Experiment gives BaN2 (C2/c) a volume of 18.37 Å³/atom (295 K, diffraction). Within HSEsol, barium pernitride (C2/c) is found to have an atomic volume of 18 A^3/atom.
NbTaAl (Imma) was studied in HSEsol, where its atomic volume equals 17 A^3/atom.